Simulation summary

DFT (LDA) gives K2Bi2SnS6 (P-31m) a density of 4.626 g/cm³, a mean distance to the nearest neighbour of 2.723 Å, a lattice constant a of 6.734 Å, a lattice constant c of 7.378 Å and a mean distance from Bi to its 3 nearest neighbours of 2.800 Å. DFT-PBEsol predicts that Ru₃MoSi₄ (P-6m2) has a density of 7.909 g/cm³, a mean distance to the nearest neighbour of 2.457 Å, a lattice constant a of 5.901 Å, a lattice constant c of 3.562 Å, a mean distance from Ru to its 6 nearest neighbours of 2.454 Å and a mean distance from Mo to its 6 nearest neighbours of 2.497 Å. DFT-PBEsol gives cubic perovskite TiBaO₃ a density of 6.189 g/cm³, a mean distance to the nearest neighbour of 2.149 Å, a lattice constant a of 3.970 Å and a mean distance from Ba to its 12 nearest neighbours of 2.807 Å. In experiments on TiBaO3 (Pm-3m), the density is 6 g/cm³ (cubic perovskite) and a = 4.009 Å (cubic, above 120 C transition). DFT-PBEsol gives Na₃K (Fm-3m) a density of 1.037 g/cm³, a mean distance to the nearest neighbour of 3.830 Å, a lattice constant a of 8.846 Å, a mean distance from K to its 8 nearest neighbours of 3.830 Å and a mean distance from Na to its 8 nearest neighbours of 3.830 Å. DFT-PBEsol predicts that Co₆MgSi₂Ge₄ (P-6m2) has a density of 7.533 g/cm³, a mean distance to the nearest neighbour of 2.385 Å, a lattice constant a of 4.952 Å, a lattice constant c of 7.521 Å, a mean distance from Ge to its 6 nearest neighbours of 2.451 Å and a mean distance from Si to its 6 nearest neighbours of 2.362 Å. DFT-PBE gives Zr₆Hf₂C₃N₅ (C2) a density of 8.476 g/cm³, a mean distance to the nearest neighbour of 2.289 Å, a lattice constant a of 6.540 Å, a lattice constant b of 9.264 Å, a lattice constant c of 6.534 Å and a β of the conventional cell of 90.03 °. PBE+D3(BJ) gives AlInSeTe (Pm) a density of 4.901 g/cm³, a mean distance to the nearest neighbour of 2.565 Å, a lattice constant a of 6.983 Å, a lattice constant b of 4.015 Å, a lattice constant c of 8.734 Å and a β of the conventional cell of 105.4 °. PBE+D3(BJ) gives BiSbTeSe₂ (R3m) a density of 7.089 g/cm³, a mean distance to the nearest neighbour of 2.945 Å, a lattice constant a of 4.168 Å, a lattice constant c of 28.79 Å, a mean distance from Te to its 3 nearest neighbours of 2.970 Å and a mean distance from Se to its 3 nearest neighbours of 2.952 Å. Measurements on BiSbTeSe2 (R3m) find a = 4.16, c = 29.41 Å (powder XRD of crushed crystals). DFT-r2SCAN predicts that Pb₃SnGe₄ (I-42m) has a density of 6.878 g/cm³, a mean distance to the nearest neighbour of 2.697 Å, a lattice constant a of 6.290 Å, a lattice constant c of 12.58 Å and a mean distance from Pb to its 4 nearest neighbours of 2.742 Å. DFT-r2SCAN gives LuYSi₂O₇ (C2) a density of 5.089 g/cm³, a mean distance to the nearest neighbour of 1.737 Å, a lattice constant a of 6.829 Å, a lattice constant b of 8.915 Å, a lattice constant c of 4.733 Å and a β of the conventional cell of 101.9 °. DFT-PBE gives SnHfSi₂O₈ (I-4m2) a density of 6.046 g/cm³, a mean distance to the nearest neighbour of 1.724 Å, a lattice constant a of 6.608 Å, a lattice constant c of 6.055 Å, a mean distance from Hf to its 8 nearest neighbours of 2.190 Å and a mean distance from Sn to its 8 nearest neighbours of 2.214 Å. PBE+D3(BJ) predicts that Re2WMoTe8 (Pm) has a density of 9.474 g/cm³, a mean distance to the nearest neighbour of 2.698 Å, a lattice constant a of 6.297 Å, a lattice constant b of 3.418 Å, a lattice constant c of 13.68 Å and a β of the conventional cell of 95.23 °.